Computed values

DD-PBE0 run on NaNO2 (sodium nitrite) (Imm2, no. 44) finished: theoretical E_gap = 7.1 eV; vs observed: optical gap = 3.14 eV (293.15 K, optical absorption edge)
GGA-PBEsol run on Ba2BiF2SbZn2 (P4mm, no. 99) finished: theoretical E_gap = 0.0 eV
HSE run on HfN4TiV2 (P3m1, no. 156) finished: theoretical E_gap = 0.0 eV
TASK run on HgRb2Se4Si (I-42m, no. 121), on the lattice of K2HgSiSe4 finished: theoretical E_gap = 2.7 eV
mBEEF run on P2Se (P2_1/m, no. 11), -0.75% biaxial strain in the (001) plane finished: theoretical E_gap = 0.5 eV
HSE run on delafossite AgAlO2 (R-3m), at 12 GPa finished: theoretical E_gap = 3.0 eV; vs observed: AgAlO2 (3-layer polytype, R-3m) at ambient pressure: band gap = 3.2 eV (powder, diffuse reflectance)
HISS run on CaF6NaY (P3, no. 143) finished: theoretical E_gap = 11.1 eV
HSE run on AlLu2O6Y (R-3, no. 148), on the lattice of La2YAlO6 finished: theoretical E_gap = 5.3 eV
HSE run on HfLuNO2 (I2_12_12_1, no. 24) finished: theoretical E_gap = 3.6 eV
GGA-PBEsol run on AcK2SbSe4 (P2/m, no. 10), on the lattice of K2AcSbTe4 finished: theoretical E_gap = 1.0 eV
HSE run on cubic TiS2 (Fd-3m) finished: theoretical E_gap = 0.2 eV; vs observed: TiS2 (1T, P-3m1): band gap = 0.17 eV
r²SCAN run on CaMgGa2Al (F222) finished: theoretical E_gap = 0.0 eV
GGA-PBEsol run on Y3PtZn2 (P4/mmm) finished: theoretical E_gap = 0.0 eV
HSE run on B2Ga2In3P7 (R3m, no. 160) finished: theoretical E_gap = 0.5 eV
PBEsol0 run on Cs2SrCd2S4 (C2/m) finished: theoretical E_gap = 3.5 eV
HSE12s run on Ag2Co3Ru3 (P3m1, no. 156), on the lattice of Co3Ag2Cu3 finished: theoretical E_gap = 0.0 eV